Zr5PbSe8 (space group C2/m) was studied in r2SCAN+rVV10, where its formation enthalpy equals -1.30 eV/atom.

Within LDA, Pt$_{2}$Li (space group Fd-3m, no. 227) is found to have a volume per atom of 16.1 Å^3/atom. When Pt2Li (Fd-3m) is measured, the volume is 18.29 Å³/atom (diffraction).

cobalt oxyfluoride (CoOF) (space group P4$_{1}$2$_{1}$2, no. 92) (↑↓↑↓ spin order) was studied in PBEsol, where its mean nearest-neighbour (NN) spacing equals 1.836 Å.

Within r2SCAN, AlCu$_{2}$Au (space group P4/mmm, no. 123) is found to have a lattice parameter a of 3.777 Å, a unit cell dimension c of 3.833 Å, a mass per unit volume of 10.66 g/cc, a mean nearest-neighbour (NN) spacing of 2.671 Å and a minimum nearest-neighbour distance for Au of 2.671 Å.

Within r2SCAN, AlY$_{2}$La$_{3}$O$_{9}$ (space group P3m1, no. 156) is found to have a volume per atom of 14.2 Å^3/atom.

Within PBEsol, ZrVCN (space group P4mm, no. 99) is found to have an average DOS within approximately ±0.2 eV of the Fermi level of 0.519 states/eV per atom.

AuPd$_{2}$Te$_{6}$ (space group P-31m, no. 162) (P-31m ordering, 33% unlike pairs) was studied in WC, where its average DOS within approximately ±0.4 eV of the Fermi level equals 0.532 states/eV per atom.

USbBi (space group P4/nmm, no. 129) (biaxial ε$_{∥}$ = +1.2%, (001) plane) was studied in r2SCAN (remark: doubtful: the cell isn't fully relaxed), where its volume per atom equals 29.8 Å^3/atom.

SrMg2La (space group Fm-3m) was studied in r2SCAN, where its average DOS within approximately ±0.2 eV of the Fermi level equals 0.942 states/eV per atom, its average band velocity magnitude at E$_{F}$ equals 3.448 10⁵ m/s, its Hill shear modulus equals 17.12 GPa, its Hill-averaged Young's modulus equals 42.38 GPa, its elastic stiffness constant C$_{11}$ equals 38.32 GPa and its elastic stiffness constant C$_{12}$ equals 21.28 GPa.

Sn$_{4}$Au (space group I4$_{1}$/a, no. 88) was studied in MACE-MPA-0 (machine-learned potential), where its volume per atom equals 26.6 Å^3/atom. When Sn4Au (Aea2) is measured, the volume is 24.84 Å³/atom (diffraction).

Within HSEsol, Ga$_{4}$Ta$_{2}$Sc (space group I4/mmm, no. 139) is found to have a calculated E$_{gap}$ of 0.00 eV.

Within LDA, MoRh4Cu (space group I422) is found to have a reflectivity at 589 nm of 60.91 %, an optical constant n at 589 nm of 3.703, an extinction coefficient at 589 nm of 3.972, an optical constant n at 193 nm of 0.820 and an extinction coefficient at 193 nm of 2.152.

Within r2SCAN, V$_{2}$TaHfC$_{4}$ (space group C2/m, no. 12) (+4.5% axial strain in the [100] direction) is found to have a ΔE vs. the undeformed cell of 30.91 meV/atom and a uniaxial stress (tension positive) of 21.34 GPa.

Within HSE06, SrBaGeAs$_{2}$ (space group P2$_{1}$, no. 4) (biaxial ε$_{∥}$ = +1.5%, (001) plane) is found to have a calculated direct band gap of 1.278 eV.

Gd2S3-type yttrium oxide was studied in PET-MAD-S 1.6 (machine-learned potential), where its volume per atom equals 12.8 Å^3/atom. Experimentally, Y2O3 (Ia-3) has a volume of 14.87 Å³/atom (diffraction).

Al$_{3}$BNAs$_{3}$ (space group Cm, no. 8) was studied in r2SCAN (remark: doubtful: the result may have an error that comes from the set-up or the analysis), where its mean first-shell distance at the Al site equals 2.245 Å.

Eu$_{2}$O$_{2}$S (space group P-3m1, no. 164) was studied in MACE-MPA-0 (machine-learned potential), where its volume per atom equals 18.2 Å^3/atom.

Within MACE-MPA-0 (machine-learned potential), Ni5PdGe3 (space group Amm2) (remark: doubtful: it relaxed to a cell whose proportions differ from the given one's by over 8%) is found to have a lowest zone-centre optic mode frequency (negative when imaginary) of 89.93 cm-1.

Within rVV10, IrSnTe4 (space group P2/m) is found to have a B$_{0}$ of 49 GPa.

Within TM, TiZnGa2 (space group P4/mmm) is found to have a volume per atom of 14.6 Å^3/atom.

Ca$_{3}$PSb (space group Pmmn, no. 59) was studied in PBEsol (remark: without LO-TO splitting), where its ω$_{max}$(Γ) equals 273 cm-1.

Ni$_{8}$ZrHfAs$_{4}$ (space group Cmmm, no. 65) (biaxial ε$_{∥}$ = -2%, (100) plane) was studied in r2SCAN, where its average DOS within approximately ±0.4 eV of the Fermi level equals 0.686 states/eV per atom, its ΔE vs. the undeformed cell equals 10.12 meV/atom and its mean in-plane stress σ$_{∥}$ (positive = tensile) equals -6.244 GPa.

Within r2SCAN+D3(BJ), 2H-CuAlO2 (space group P63/mmc) (+0.8% uniaxial strain along [11-20]) is found to have an electron effective mass m* of 0.71 m0.

HfSn2S5Se (space group Cm) (at 0.5 GPa) was studied in r2SCANh, where its calculated direct band gap equals 1.941 eV.